Crystal, Symmetry, System, Theory, Result, experiment
Ba2YAsO6, Fm-3m, -, evGW0@r²SCAN, computed minimum vertical band gap 6.157 eV, -
rhombohedral MgInGaO4, R3m, "under biaxial strain of -3% in the (0001) plane, other dimensions fixed", MS2, computed minimum vertical band gap 2.814 eV, -
Cs2AgBiBr6, Fm-3m, at 4 GPa, DFT (LDA), computed minimum vertical band gap 2.223 eV, "Cs2AgBiBr6 (Fm-3m): smallest direct gap = 2.5 eV (film, optical absorption)"
orthorhombic BeCd3Te4, Pmm2, -, hybrid DFT (HSE06), computed minimum vertical band gap 1.907 eV, -
cubic SnHg3S4, P-43m, -, DFT (r2SCAN), computed minimum vertical band gap 1.160 eV, -
gamma-Si3N4, Fd-3m, +1.8% shear strain between [001] and [110], DFT (LDA), computed minimum vertical band gap 3.149 eV, "unstrained Si3N4 (cubic spinel, Fd-3m): band gap = 4.8 eV (powder, soft X-ray absorption and emission spectroscopy)"
tetragonal KNaCdTe2, I-4m2, -, GW (G₀W₀@r²SCAN), computed minimum vertical band gap 2.138 eV, -
Ga3SbN2, Cmc21, -, DFT (PBEsol), computed minimum vertical band gap 1.092 eV, -
orthorhombic Al3Ga2PAs4, Imm2, -, HSE12, computed minimum vertical band gap 2.342 eV, -
rhombohedral NaSr2CsCl6, R3, -, TPSS, computed minimum vertical band gap 5.619 eV, -
tetragonal Mg2AgInSe4, I-42m, (100) in-plane biaxial strain of +1.5%, hybrid DFT (HSE06), computed minimum vertical band gap 2.076 eV; strain energy 1.659 meV per atom; average of the two in-plane principal stresses (tension taken as positive) 0.643 GPa, -
Ruddlesden-Popper strontium orthotitanate, I4/mmm, -, DD-r²SCANH, computed minimum vertical band gap 4.478 eV, -
orthorhombic Ga2BAs3, Imm2, -, HISS, computed minimum vertical band gap 2.011 eV, -
SrBaSSe, R3m, -, LC-ωPBE, computed minimum vertical band gap 8.241 eV, -
monoclinic Ba2Cu3AgO4, C2/m, uniaxially strained by -1% along [010], DD-RSH-CAM+SOC, computed minimum vertical band gap 3.706 eV, -
rhombohedral CaIn2TiO6, R3, -, TASK, computed minimum vertical band gap 4.096 eV, -
Ga4BAs5, I-4m2, "+2% uniaxial strain along [100], other dimensions held", hybrid DFT (HSE06), computed minimum vertical band gap 1.040 eV; strain energy 3.992 meV per atom; σ_uniaxial (tensile > 0) 3.001 GPa, -
Be2Al2Si2P5N, P1, -1.2% uniaxial strain along [100], M08-HX, computed minimum vertical band gap 4.153 eV, -
CdZn3O4, R3m, at 3 GPa, DD-r²SCANH, computed minimum vertical band gap 2.132 eV, "CdZn3O4 (alloy, P63mc): band gap = 2.46 eV (film, near-band-edge luminescence)"
orthorhombic Ca2Cd2AsS2Cl, Imm2, -, hybrid DFT (HSE06), computed minimum vertical band gap 1.322 eV, -
rhombohedral Pb2Ge2STe3, R3m, (0001) in-plane biaxial strain of +3.6%, hybrid DFT (HSE06), computed minimum vertical band gap 1.153 eV; strain energy 16.91 meV per atom; average of the two in-plane principal stresses (tension taken as positive) 2.497 GPa, -
BiSbV2O8, P2, +1.5% biaxial strain in the (100) plane, HISS+SOC, computed minimum vertical band gap 3.882 eV, -
rhombohedral RbBrF2, R-3m, "under biaxial strain of -2.25% in the (0001) plane, other dimensions fixed", HISS, computed minimum vertical band gap 5.554 eV, -
orthorhombic AlBN2, Pmc2_1, (100) in-plane biaxial strain of -2.4%, DFT (PBEsol), computed minimum vertical band gap 4.511 eV, -
cubic Cs2NaGaH6, Fm-3m, -, DFT (LDA), computed minimum vertical band gap 1.526 eV, -
trigonal hafnium tungstate (HfW2O8), P-3m1, (0001) in-plane biaxial strain of -0.8%, HSE06+D3, computed minimum vertical band gap 5.313 eV; strain energy 0.849 meV per atom; average of the two in-plane principal stresses (tension taken as positive) -1.101 GPa, -
cubic calcium fluoride (CaF2), Fm-3m, +2.25% [110]/[001] shear strain, SCAN, computed minimum vertical band gap 8.162 eV, unstrained CaF2 (Fm-3m): smallest direct gap = 12.1 eV (far-UV reflectance)
CaS, P63/mmc, +1% uniaxial strain along [11-20], DFT (r2SCAN), computed minimum vertical band gap 3.256 eV, unstrained CaS (Fm-3m): smallest direct gap = 5.3 eV
monoclinic AgBS2, C2/c, (001) in-plane biaxial strain of -3%, ωB97X, computed minimum vertical band gap 7.604 eV, -
trigonal MgAl2SnO6, P-3m1, -, DD-RSH-CAM+SOC, computed minimum vertical band gap 3.221 eV, -
trigonal CaBePH, P3m1, -, DFT (r2SCAN), computed minimum vertical band gap 2.537 eV, -
Ge5SSe2Te2, Cm, -, HSE12s, computed minimum vertical band gap 0.774 eV, -